formula & space group & system & lab value & functional & result \\
\hline
WZ GaAs & - & biaxial ε_∥ = +1.5%, (11-20) plane & unstrained GaAs (F-43m): volume 22.59 Å³/atom (diffraction) & DFT-r2SCAN & mean atomic volume 23.3 Å3/atom \\
La3Rh2InGa2 & Amm2 & - & - & DFT-PBEsol & E_form -0.65 eV atom⁻¹ \\